Computed values

When BAs–BP alloy (40% BP) doped with Be to 10^17.3 cm⁻³, grown at 900 °C, anion share 0.5 and a hydrogen partial pressure of 10^−1 bar, with a post-growth anneal at 700 °C is calculated with VASP (PBEsol with hybrid band edges), the log10 of the holes per cm³ is 17.22 and the supersaturation is -0.694 eV.

We ran r2SCAN on the (100) surface of Th₃Si₂ (space group P4/mbm) and found that its work function is 2.9 eV.

We ran r2SCAN on Gd₃Ni (space group Cmcm) and found that its density is 8.04 g/cm³, its energy above competing phases is -6 meV/atom, its cohesive energy is 4.35 eV/atom and its states at Fermi level is 0.82 per eV per atom.

We ran our DFT code (PBEsol) on HfO2: monoclinic HfO2 with 1 Al and 1 H added, and 1 Hf and 2 O removed, structure 06a168 and found that its energy from the start is -3.01 eV.

When the (011̄8) surface of OsPt₃B (space group R3̄m) is calculated with r2SCAN, the surface energy is 1.9 J/m2.

When YAsO3 (space group P21/c) is calculated with HSE06, the calculated band gap is 3.8 eV.

We ran our DFT code (PBEsol) on Ru: the Ru(0001) surface with 2 Cl and 1 Cu added, and 1 Ru removed, structure 285f9e and found that its energy from the start is 2.45 eV.

When Li₃Zn₂SbO₆ (space group C2/m) is calculated with r2SCAN, the binding energy of a hydrogen-like donor is 24.70 meV, the orbital radius of a hydrogen-like donor is 15.5 Å and the static permittivity that screens a point charge is 18.6.

When CaSn3 (space group Pm-3m) (compare: mixture) is calculated with LDA against the same mixture, the energy in LDA above the mixture of its competing phases is -75 meV per atom.

When Sr₅Br₈Cl₂ (space group P4/n) is calculated with r2SCAN+U ΔSCF, scaled to measurement, the estimated energy of Eu²⁺'s lowest 4f-5d absorption is 3.05 eV.

We ran our DFT code (r2SCAN) on GaN–AlN alloy (15% AlN) doped with Mg to 10^15.8 cm⁻³, grown at 1250 °C, anion share 0.9 and a hydrogen partial pressure of 10^−2 bar, with a post-growth anneal at 800 °C (remark: hydrogen from H2 or its compound with the anion, whichever gives it the lower chemical potential) and found that its Fermi level at 300 K is 0.262 eV and its acceptor level is 0.231 eV.

We ran r2SCAN on MnFeSb (space group P4/nmm) and found that its magnetic moment is 0.0 μB/atom.

When the (11-21) surface of W2CO2 (space group P-6m2) is calculated with r2SCAN (remark: perhaps lowered by a distortion), the surface energy is 3.1 J/m2.

When Cs2BaAu3Sn2 (space group R-3m) (no spin) is calculated with PBE, the calculated band gap is 0.0 eV.

When WS₂ grown at 775 °C (anion share 0.6) with Nb at a doping level of 10^15.7 cm⁻³ is calculated with VASP (PBEsol with hybrid band edges), the log10 of the holes per cm³ is 15.46 and the supersaturation is -1.55 eV.

We ran PBE on the (211) surface of niobium metal and found that its surface energy is 2.4 J/m2. Measurements on Nb (Im-3m) find a mean surface energy of 2.1 J/m² (high temperature, printed temperature unit doubtful).

When the (0001) surface of Sn2GeS6 (space group P-31m) is calculated with HSE06, with the vacuum from r2SCAN+rVV10, the ionisation energy by HSE06 is 7.21 eV and the electron affinity by HSE06 at the most stable face is 5.17 eV.

When VNi₅ (space group C2/m) is calculated with r2SCAN, the formation energy is -0.1 eV/atom.

When the (111) surface of TiAuAl2 (space group P4/mmm) is calculated with RPBE, the adsorption energy of whole N2 in RPBE is -0.46 eV.

When Zr₃Pb₂C₂ (space group R3̄m) is calculated with r2SCAN+rVV10, the volume is 18 Å³/atom.

We ran VASP (LDA) on In displaced from its lattice site in GaP at −1.5% strain and found that its displacement threshold is 13.8 eV, its least electron energy that displaces is 488 keV, its energy of the Frenkel pair is 5.90 eV and its pair's relaxation volume is -6.21 Å³.

We ran HSE06+D3 on BaSnI₄ (space group C2/m) and found that its calculated least direct gap is 2.91 eV, its density is 4.85 g/cm³ and its energy above competing phases is 75 meV/atom.

When Y₆MoO₁₂ (space group R3̄) is calculated with r2SCAN, the magnetic moment is 0.0 μB/atom.

When NpOS (space group P4/nmm) is calculated with r2SCAN, the elongation of the equilibrium shape is 1, the flatness of the equilibrium shape is 1.45, the share of the equilibrium shape on its main form of face is 34 %, the mean surface energy of the equilibrium shape is 0.95 J/m², the formation energy of a 5 nm particle is -2.720 eV per atom and the sphericity of the equilibrium shape is 0.91.

When PrHoAl₄ (space group Immm) is calculated with r2SCAN, the volume is 22 Å³/atom.

We ran our DFT code (PBEsol) on BN: monolayer hexagonal BN with 1 C and 1 O added, and 3 B removed, structure b1adc7 and found that its energy from the start is 2.90 eV.

We ran r2SCAN+rVV10 on Rh3PbB2 (space group R-3m) and found that its calculated band gap is 0.0 eV.

We ran r2SCAN on Si: silicon with 1 N and 2 S added, and 4 Si removed, in charge state +1, structure 9a4895 and found that its energy from the start is -1.82 eV.

When CsCo₂Sb₂ (space group I4/mmm) (spin-unpolarized) is calculated with r2SCAN+rVV10, the density is 6.55 g/cm³, the cohesive energy is 3.36 eV/atom and the states at Fermi level is 0.343 per eV per atom.

We ran r2SCAN on LaBN₂ (space group R3̄c) and found that its volume is 13 Å³/atom. Experiment gives LaBN2 (P-1) a volume of 12.64 Å³/atom (diffraction).

When Tl2MoO4 (space group C2) is calculated with an optimally tuned hybrid (PBE-based, with a spin-orbit correction), the calculated excess of the least direct gap over the band gap, by the optimally tuned hybrid is 0.22 eV.

When Cs₂Li₃YO₄ (space group Ibam) is calculated with PBE, the volume is 17 Å³/atom.